First-principles data

MnCo₂PtNi₄ (P4/mmm, #123); SevenNet-0 (machine-learned potential); C44: 88.25 GPa; ν_VRH: 0.366; longitudinal sound speed in the polycrystalline material: 5.293 km/s; transverse acoustic velocity v_T in polycrystalline form: 2.436 km/s; elastic Debye temperature θ_D: 359.1 K
K₂InH₅ (P4/mmm, #123); PET-OMAD-S (machine-learned potential); C44: 9.10 GPa; ν_VRH: 0.243; longitudinal sound speed in the polycrystalline material: 3.518 km/s; transverse acoustic velocity v_T in polycrystalline form: 2.051 km/s; elastic Debye temperature θ_D: 262.5 K
KLiNb₂S₆ (R3, #146); SevenNet-0 (machine-learned potential); C44: 3.65 GPa; ν_VRH: 0.319; longitudinal sound speed in the polycrystalline material: 3.371 km/s; transverse acoustic velocity v_T in polycrystalline form: 1.739 km/s; elastic Debye temperature θ_D: 196.0 K
Heusler TiFe2Sn (Fm-3m); SG4; C44: 120.8 GPa; ν_VRH: 0.257; longitudinal sound speed in the polycrystalline material: 6.476 km/s; transverse acoustic velocity v_T in polycrystalline form: 3.703 km/s; elastic Debye temperature θ_D: 517.4 K
L21 Co₂FeSi; r²SCAN; C44: 159.0 GPa; maximum atom-resolved spin moment: 3.131 μB; ν_VRH: 0.268; longitudinal sound speed in the polycrystalline material: 7.159 km/s; transverse acoustic velocity v_T in polycrystalline form: 4.028 km/s; elastic Debye temperature θ_D: 600.3 K; vs experiment: ordered moment = 2.6 μB (L2_1 full Heusler, for Fe, 300 K, XMCD at L2)
TaRh (P4/nmm, #129); PET-OMat-S (machine-learned potential); C44: 81.34 GPa; ν_VRH: 0.373
Hf₂MnIr₂NiAl₂ (P-4m2, #115); PET-OMat-S (machine-learned potential); C44: 80.11 GPa; ν_VRH: 0.326; longitudinal sound speed in the polycrystalline material: 4.705 km/s; transverse acoustic velocity v_T in polycrystalline form: 2.391 km/s; elastic Debye temperature θ_D: 323.7 K
PtAgIr₆ (P4/mmm, #123); SevenNet-0 (machine-learned potential); C44: 97.11 GPa; ν_VRH: 0.396; longitudinal sound speed in the polycrystalline material: 4.487 km/s; transverse acoustic velocity v_T in polycrystalline form: 1.862 km/s; elastic Debye temperature θ_D: 254.4 K